Computed values

(1 0 0) TaWMo surface (Fmm2), 7.9 Å film | DFT (PBEsol) | E_vac − EF: 4.17 eV
(1 0 0) LaCu2Sn2 surface (P4/nmm), 8.9 Å film | DFT (PBEsol) | E_vac − EF: 4.09 eV
(11-20) PbGe surface (R-3m), 5.1 Å film | DFT (PBE) | E_vac − EF: 3.89 eV
(1 1 0) fluorite-type CoSi2 surface, 11.3 Å film | PW91 | E_vac − EF: 4.91 eV; vs experiment: CoSi2 (Fm-3m): work function 4.4 eV (approximate mid-value of reported values)
(0 1 0) TiTaSi4 surface (P21/m), 7.1 Å film | RPBE | E_vac − EF: 4.10 eV
(1 0 1) Y2BiO2 surface (I4/mmm), 7.4 Å film | r2SCAN meta-GGA | E_vac − EF: 2.73 eV
(0 0 1) δ-TiN surface, 8.4 Å film | DFT (PBEsol) | E_vac − EF: 2.84 eV; vs experiment: TiN (Fm-3m): work function 3.9 eV (device electrode)
(0 1 0) In5Sn surface (C2/m), 5.1 Å film | DFT (PBEsol) | E_vac − EF: 3.99 eV
(0 0 1) face-centered cubic Cd surface, 9.0 Å film | revPBE+D3(BJ) | E_vac − EF: 3.91 eV; vs experiment: Cd (P63/mmc): work function 4.04 eV (mean of literature values)
hexagonal graphite (C), two-dimensional structure, 1 layer | rev-vdW-DF2 (remark: doubtful) | E_vac − EF: 4.40 eV; vs experiment: C (graphene, P63/mmc): work function 4.34 eV (monolayer, film)
(0 0 1) HfZr2N3 surface (Immm), 9.7 Å film | DFT (PBE) | E_vac − EF: 2.81 eV
ReMoS2Se2 (C2/m), sheet, 2 layers | WC | E_vac − EF: 4.55 eV
(0 1 0) Pt2In3Al surface (Cmmm), 12.5 Å film | DFT (PBEsol) | E_vac − EF: 4.56 eV
HfTiN2 (Pmmn), (010) surface, 4.4 Å film | DFT (PBE) | E_vac − EF: 2.78 eV
GaAlN2, (110) film, about 8 Å thick ({100} on the underlying cubic axes), with B for the outermost Al | r2SCAN meta-GGA | E_vac − EF: 5.13 eV
Ru2PAs (Pmc21), (010) surface, 13.0 Å film | DFT (PBE) | E_vac − EF: 4.16 eV
InPN2 (P3m1), two-dimensional structure, 4 layers | DFT-LDA (remark: doubtful) | E_vac − EF: 4.48 eV
(10-10) ZrTaC2 surface (R-3m), 5.6 Å film | DFT (PBEsol) | E_vac − EF: 4.12 eV
(11-20) Hf4CN3 surface (R-3m), 8.0 Å film | r2SCAN meta-GGA | E_vac − EF: 3.33 eV
1T-TiSe2, two-dimensional structure, 2 layers | DFT-LDA | E_vac − EF: 5.62 eV
HfZrSe2Te2 (Pm), sheet, 1 layer | DFT (PBEsol) | E_vac − EF: 4.81 eV
PbSiC2 (R3m), (11-20) surface, 5.1 Å film | PBEsol+D3(BJ) | E_vac − EF: 4.79 eV
IrCuAl2 (Cmme), (110) surface, 6.5 Å film | PBE+rVV10L | E_vac − EF: 4.83 eV
PbSn3O8 (Cmmm), (100) surface, 3.4 Å film | DFT (PBEsol) (remark: doubtful) | E_vac − EF: 6.22 eV
CrMn2O6, substitutional Sb on the Cr site in a sheet, 1 in 4 | DFT (PBEsol) | E_vac − EF: 7.17 eV
ZrTe2 (P-3m1), sheet, 2 layers | DFT-LDA | E_vac − EF: 5.15 eV
MgScPtSi (P63mc), (10-10) surface, 11.2 Å film | DFT-LDA | E_vac − EF: 2.81 eV
(1 1 0) ScTaRu2 surface (Fm-3m), 4.4 Å film | r2SCAN+SOC | E_vac − EF: 4.13 eV
SnCu, (10-10) film, about 7 Å thick | DFT (PBE) | E_vac − EF: 4.20 eV
clinocervantite (SbO2), (0 0 1) face, 6.5 Å film | DFT (PBEsol) | E_vac − EF: 6.31 eV
(1 0 0) Hf2Pd surface (I4/mmm), 4.9 Å film | DFT (PBEsol) | E_vac − EF: 3.84 eV
CoNiCu, film, in (100) orientation,, about 12 Å thick ({0001} on the underlying hexagonal axes), with Ir for the outermost Co | DFT (PBEsol) | E_vac − EF: 5.73 eV